HoTiGe (P4/nmm): theory against experiment

Lattice constant a
- lab: 4.015 Å (diffraction)
- calculated, DFT (PBEsol): 4.016 Å

Volume
- lab: 20.30 Å³/atom (diffraction)
- lab: 20.34 Å³/atom (diffraction)
- calculated, PET-OMat-S (machine-learned potential): 20.78 Å³/atom
- calculated, SevenNet-0 (machine-learned potential): 20.91 Å³/atom
- calculated, r2SCAN meta-GGA: 20.7 Å³/atom
- calculated, DFT-LDA: 19.37 Å³/atom
- calculated, DFT (PBEsol): 20.44 Å³/atom

Lattice constant c
- lab: 7.557 Å (diffraction)
- lab: 7.556 Å (powder X-ray diffraction)
- lab: 7.568 Å (diffraction)
- calculated, DFT (PBEsol): 7.602 Å